First-principles data

| crystal | symmetry | case | experiment | functional | remark | result |
|---|---|---|---|---|---|---|
| Ga2Te5 | I4/m | - | Ga2Te5 (I4/m): smallest direct gap = 1.36 eV (film, optical absorption corrected for scattering) | HSE06 | - | calculated widest gap near the Fermi level 1.633 eV; calculated gap between filled and empty levels 1.633 eV |
| triclinic NiTe₂V₂O₁₀ | P1̄, No. 2 | neutral O vacancy (Vac_O) (next to 1 Ni and 2 Te), 30-site supercell | - | r²SCANh | - | calculated widest gap near the Fermi level 1.383 eV; calculated gap between filled and empty levels 1.383 eV; net spin moment of the cell 4 μB; largest spin moment on one atom 1.687 μB |
| pyrite-type GeN₂ | Pa3̄, No. 205 | Au substituting for Ge (Au_Ge), 1 out of 8 | - | vdW-DF2 | - | calculated widest gap near the Fermi level 0.935 eV; calculated gap between filled and empty levels 0.000 eV |
| trigonal Pb₃Sn₃S₄Se₂ | P3m1, No. 156 | - | - | HSE06 | - | calculated widest gap near the Fermi level 0.451 eV; calculated gap between filled and empty levels 0.451 eV |
| tetragonal ordered Cd₀.₄Zn₀.₆Se | I4̄m2, No. 119 | Au substituting for Zn (Au_Zn) (site 1 of 2), 1 out of 9 | - | HSE06 | - | calculated widest gap near the Fermi level 1.271 eV; calculated gap between filled and empty levels 0.000 eV |
| CsMgTlCl6 | P312 | - | - | r²SCAN+D3(BJ)-ATM | doubtful | calculated widest gap near the Fermi level 3.369 eV |
| trigonal Sr₉Sn₃O₂ | P3̄m1, No. 164 | Bi substituting for Sn (Bi_Sn) (site 2 of 2), 1 out of 6 | - | HSE06 | - | calculated widest gap near the Fermi level 0.297 eV; calculated gap between filled and empty levels 0.000 eV |
| moissanite-6H (SiC) | - | - | band gap = 3.02 eV (6H, indirect) | r²SCAN+rVV10 | - | calculated widest gap near the Fermi level 2.354 eV; calculated gap between filled and empty levels 2.354 eV |
| hexagonal ordered InTe₀.₅Se₀.₅ | P6̄m2, No. 187 | - | - | sX-LDA | - | calculated widest gap near the Fermi level 0.378 eV; calculated gap between filled and empty levels 0.378 eV |
| rhombohedral KRhSe₂ | R3m, No. 160 | Mn substituting for Rh (Mn_Rh), 25% Mn doping | - | HSE06 | - | calculated widest gap near the Fermi level 0.619 eV; calculated gap between filled and empty levels 0.000 eV; net spin moment of the cell 4 μB; largest spin moment on one atom 4.234 μB |
| monoclinic TeOSe | P2₁/m, No. 11 | P substituting for Se (P_Se), 1 out of 8 | - | DSH | doubtful | calculated widest gap near the Fermi level 1.034 eV |
| monoclinic Mg₂Zn₅O₇ | Cm, No. 8 | - | - | LDA | - | calculated widest gap near the Fermi level 1.274 eV; calculated gap between filled and empty levels 1.274 eV |
| GeSi4 | I41/a | - | Si0.8Ge0.2 (alloy, amorphous): optical gap = 1.62 eV (film, hydrogenated (a-Si1-xGex:H), glow discharge) | HSE06 | - | calculated widest gap near the Fermi level 1.110 eV; calculated gap between filled and empty levels 1.110 eV |
| orthorhombic In₂SnTeO₈ | Cmmm, No. 65 | - | - | PBEsol | - | calculated widest gap near the Fermi level 0.558 eV; calculated gap between filled and empty levels 0.558 eV |
| spinel Ni₂GeO₄ | - | Zn substituting for Ge (Zn_Ge), 1 out of 4 | - | HSE06 | - | calculated widest gap near the Fermi level 2.438 eV; calculated gap between filled and empty levels 0.000 eV; net spin moment of the cell 14 μB; largest spin moment on one atom 1.711 μB |
| orthorhombic Ga₅AlSb₆ | Pmm2, No. 25 | - | - | HSE06 | - | calculated widest gap near the Fermi level 0.937 eV; calculated gap between filled and empty levels 0.937 eV |
| orthorhombic AgAlSSe | I2₁2₁2₁, No. 24 | - | - | HSE06 | - | calculated widest gap near the Fermi level 2.667 eV; calculated gap between filled and empty levels 2.667 eV |
| rhombohedral MnZn₂WO₆ | R3, No. 146 | neutral F interstitial (Fᵢ), 40-site supercell | - | HSE06 | not the ground state | calculated widest gap near the Fermi level 1.871 eV; calculated gap between filled and empty levels 1.871 eV; net spin moment of the cell 19 μB; largest spin moment on one atom 4.406 μB |
| rhombohedral K₂SrBe₂F₈ | R3̄m, No. 166 | - | - | HSE06 | - | calculated widest gap near the Fermi level 9.691 eV; calculated gap between filled and empty levels 9.691 eV |
| Hf2Zr2S5Se3 | P3m1 | - | - | HSE06+D3(BJ) | - | calculated widest gap near the Fermi level 1.264 eV; calculated gap between filled and empty levels 1.264 eV |
| Cs2PbCl6 | P-3 | neutral O interstitial, 27-atom cell | - | GW (G₀W₀@r²SCAN) | - | calculated widest gap near the Fermi level 3.038 eV; calculated gap between filled and empty levels 2.451 eV |
| trigonal HgZn₂S₂Te | P3m1, No. 156 | Cl substituting for S (Cl_S) (next to 1 Hg and 3 Zn), 1 out of 8 | - | HSE06 | - | calculated widest gap near the Fermi level 0.496 eV; calculated gap between filled and empty levels 0.000 eV |
| ZrSnSe₄ | - | neutral Se vacancy (V_Se) (site 2 of 3) in a sheet, 36-site supercell | - | HSE06 | - | calculated widest gap near the Fermi level 0.883 eV; calculated gap between filled and empty levels 0.883 eV |
| tetragonal Ag₂MnSnS₄ | I4̄2m, No. 121 | Co substituting for Ag (Co_Ag), 1 out of 8 | undoped Ag2MnSnS4 (monoclinic): band gap = 2.0 eV | r²SCAN | - | calculated widest gap near the Fermi level 0.443 eV; calculated gap between filled and empty levels 0.000 eV |